Calculated properties

formula; space group; system; method; remark; result; measured
Zn2STe; P3m1, trigonal; -; DFT-PBE; -; "modulus of rigidity (Hill average) 20.71 GPa; Young's modulus (Voigt–Reuss–Hill average) 54.05 GPa; elastic stiffness constant C11 74.26 GPa; elastic stiffness constant C12 31.81 GPa; elastic stiffness constant C13 27.48 GPa"; -
TiPdGe; P4/nmm; -; DFT (LDA); doubtful: it includes the strain energy of another functional's geometry; formation energy per atom -0.48 eV atom⁻¹; -
PbGe2SiSe5; Cm, monoclinic; -; MACE-MPA-0 (machine-learned potential); -; atomic volume 25.8 Å³/atom; -
TaNbW2Se8; P-6m2, hexagonal; ε_[11-20] = -0.5%, uniaxial; r2SCAN+D3(BJ); -; "length of lattice vector c 25.92 Å; density 8.297 g cm⁻³; mean nearest-neighbour distance 2.559 Å; shortest center-to-vertex distance in the Se coordination polyhedron 2.542 Å; distance from selenium to the furthest atom in its first coordination sphere 2.580 Å; ⟨ε_⊥⟩ 0.097 %"; -
Na2Cu4S3; C2/m, monoclinic; biaxial ε_∥ = +2.4%, (010) plane; SevenNet-0 (machine-learned potential); -; "total energy per atom referenced to zero strain 4.087 meV per atom; direction-averaged in-plane stress σ_ip (positive for tension) 1.624 GPa"; -
ZnCdIn4O8; F-43m, cubic; -; DFT-r2SCAN; -; atomic volume 13.4 Å³/atom; -
CdCl2; -; nanosheet, in-plane uniaxial ε = +3%, ⊥ shortest lattice translation; revTPSS; -; minimum optical phonon frequency ω_min at the Γ point (imaginary modes negative) 120.2 cm⁻¹; -
W5MoN6; Imm2, orthorhombic; biaxial ε_∥ = +1.5%, (001) plane; DFT-PBEsol; -; "electronic DOS in a window of about ±0.4 eV centered on the Fermi energy 0.526 states/eV per atom; total energy per atom referenced to zero strain 10.58 meV per atom; direction-averaged in-plane stress σ_ip (positive for tension) 11.30 GPa"; -
FeCo2Pd; P4mm, tetragonal; biaxial ε_∥ = +3.6%, (110) plane; DFT (LDA); -; magnetic moment per atom 1.60 μB/atom; -
FeCoNi2; F-43m; -; DFT-PBE; -; magnetic moment per atom 1.39 μB/atom; -
δ′-NbN; P63/mmc, hexagonal; -; PET-OMAD-S (machine-learned potential); -; atomic volume 10.7 Å³/atom; volume 10.55 Å³/atom (diffraction)
Al5InGa2Sb2As6; Pm; -; PBE+D4; -; hole eff. mass (directional harmonic avg.) 0.292 mₑ; -